{"compound": "orthorhombic Hf₂ZrNbO₈", "space_group": "Pmm2", "system": "under biaxial strain of +2% in the (001) plane", "method": "PET-OMat-S (machine-learned potential)", "cell volume per atom [Å3/atom]": 11.6}
{"compound": "Sn2ZrTiO6", "space_group": "P4mm", "method": "MACE-MPA-0 (machine-learned potential)", "remark": "doubtful: it relaxed to a cell whose proportions differ from the given one's by over 8%", "cell volume per atom [Å3/atom]": 15.0}
{"compound": "Pt4SiSn3", "space_group": "Pm", "method": "GGA-PBEsol", "cell volume per atom [Å3/atom]": 18.2}
{"compound": "cubic LaBi", "space_group": "Fm-3m", "method": "PET-OMAD-S (machine-learned potential)", "cell volume per atom [Å3/atom]": 35.8}
{"compound": "monoclinic K₈LiAlP₄", "space_group": "C2/m", "system": "under biaxial strain of +1% in the (010) plane", "method": "GGA-PBE", "cell volume per atom [Å3/atom]": 36.8}
{"compound": "tetragonal Ag₂HBr", "space_group": "P4/nmm", "method": "PET-MAD-S 1.6 (machine-learned potential)", "remark": "doubtful: it relaxed to a cell whose proportions differ from the given one's by over 8%", "cell volume per atom [Å3/atom]": 17.9}
{"compound": "orthorhombic PbTiO₃", "space_group": "Amm2", "method": "DFT-LDA", "cell volume per atom [Å3/atom]": 12.0, "observed": "PbTiO3 (P4mm): volume = 12.68 Å³/atom (298 K, diffraction)"}
{"compound": "PbSi5C6", "space_group": "Cm", "method": "PET-OMAD-S+D3(BJ) (machine-learned potential)", "cell volume per atom [Å3/atom]": 11.3}
{"compound": "tetragonal ordered Cd₀.₅Zn₀.₅Te", "space_group": "I-42d", "method": "GGA-PBEsol", "cell volume per atom [Å3/atom]": 30.6}
{"compound": "perovskite KMgF₃", "system": "under biaxial strain of +3% in the (001) plane", "method": "PET-OMAD-S (machine-learned potential)", "cell volume per atom [Å3/atom]": 13.3, "observed": "unstrained KMgF3 (Pm-3m): volume = 12.70 Å³/atom (diffraction)"}
{"compound": "orthorhombic Ni₂CuSn", "space_group": "Ama2", "system": "under biaxial strain of -1.2% in the (001) plane", "method": "GGA-PBEsol", "cell volume per atom [Å3/atom]": 12.7, "observed": "unstrained Ni2CuSn (Fm-3m): volume = 13.05 Å³/atom (diffraction)"}
{"compound": "NbSi4C3Ge2", "space_group": "P3m1", "system": "at 12 GPa", "method": "GFN1-xTB (tight binding)", "cell volume per atom [Å3/atom]": 12.9}
{"compound": "monoclinic Ba₄InNbO₈", "space_group": "C2/m", "system": "under biaxial strain of +1% in the (100) plane", "method": "r2SCAN meta-GGA", "cell volume per atom [Å3/atom]": 16.8}
{"compound": "cubic ordered Ba₀.₅Ca₀.₅Zr₀.₅Ti₀.₅O₃", "space_group": "F-43m", "method": "GGA-PBEsol", "cell volume per atom [Å3/atom]": 13.1}
{"compound": "trigonal Nb₆WC₂N₅", "space_group": "P3m1", "system": "under biaxial strain of +1.5% in the (0001) plane", "method": "GGA-PBEsol", "cell volume per atom [Å3/atom]": 11.0}
{"compound": "double perovskite Ba₂CaReO₆", "space_group": "Fm-3m", "system": "at a pressure of 3 GPa", "method": "GGA-PBEsol", "cell volume per atom [Å3/atom]": 14.0, "observed": "Ba2CaReO6 (Fm-3m) at ambient pressure: volume = 14.66 Å³/atom (diffraction)"}
{"compound": "hcp Ni", "space_group": "P63/mmc", "method": "ADP (force field)", "cell volume per atom [Å3/atom]": 10.9, "observed": "Ni (Fm-3m): volume = 10.94 Å³/atom (293 K, diffraction)"}
{"compound": "orthorhombic Sr₂PtO₂S₂", "space_group": "Imm2", "method": "MACE-MPA-0 (machine-learned potential)", "cell volume per atom [Å3/atom]": 19.8}
{"compound": "L10 AuAg", "space_group": "P4/mmm", "system": "+0.5% biaxial strain in the (100) plane", "method": "GGA-PBEsol", "cell volume per atom [Å3/atom]": 17.0}
{"compound": "hexagonal BeSc₂P₂S", "space_group": "P-6m2", "system": "at a pressure of 6 GPa", "method": "r2SCAN meta-GGA", "cell volume per atom [Å3/atom]": 19.8}
{"compound": "tetragonal ZrSiS", "space_group": "P4/nmm", "system": "under biaxial strain of -1% in the (001) plane", "method": "DFT-LDA", "cell volume per atom [Å3/atom]": 16.0, "observed": "unstrained ZrSiS (P4/nmm): volume = 16.95 Å³/atom (diffraction)"}
{"compound": "α-cristobalite SiO₂", "method": "PET-OMat-S+D3(BJ) (machine-learned potential)", "cell volume per atom [Å3/atom]": 13.9, "observed": "volume = 14.11 Å³/atom (10 K, diffraction)"}
{"compound": "tetragonal Sr₂ZrNbO₆", "space_group": "P4/mmm", "system": "at a pressure of 4.5 GPa", "method": "SevenNet-l3i5 (machine-learned potential)", "cell volume per atom [Å3/atom]": 13.8}
{"compound": "monoclinic Ge₂Sb₂Se₅", "space_group": "Cm", "system": "under biaxial strain of -0.8% in the (010) plane", "method": "GGA-PBEsol", "cell volume per atom [Å3/atom]": 24.8}
{"compound": "orthorhombic ordered Cd₀.₂₅Zn₀.₇₅S₀.₅Te₀.₅", "space_group": "Cmm2", "system": "P2 ordering", "method": "GGA-PBEsol", "cell volume per atom [Å3/atom]": 24.7}
{"compound": "orthorhombic ordered Ba₀.₅Sr₀.₅ZrO₃", "space_group": "Pmm2", "method": "MACE-MPA-0 (machine-learned potential)", "cell volume per atom [Å3/atom]": 15.1}
{"compound": "W2IrNi", "space_group": "Pmmm", "method": "GGA-PBEsol", "cell volume per atom [Å3/atom]": 13.9}
{"compound": "trigonal Ta₂NbCo₉", "space_group": "P-3m1", "system": "+1.5% [11-20] uniaxial strain", "method": "GGA-PBEsol", "cell volume per atom [Å3/atom]": 11.6}
{"compound": "α-MoSi₂", "system": "under biaxial strain of +1% in the (110) plane", "method": "GGA-PBE", "cell volume per atom [Å3/atom]": 13.8, "observed": "unstrained MoSi2 (I4/mmm): volume = 13.42 Å³/atom (diffraction)"}
{"compound": "trigonal ordered Sc₀.₅Al₀.₅N", "space_group": "P3m1", "method": "PET-OMat-S (machine-learned potential)", "cell volume per atom [Å3/atom]": 12.6}
{"compound": "Ti3W9Al4", "space_group": "C2", "system": "+0.8% biaxial strain in the (001) plane", "method": "GGA-PBE", "cell volume per atom [Å3/atom]": 15.9}
{"compound": "orthorhombic Ni₃Cu₃Sn₂", "space_group": "Amm2", "system": "under biaxial strain of +2.4% in the (001) plane", "method": "MACE-MPA-0 (machine-learned potential)", "cell volume per atom [Å3/atom]": 14.0}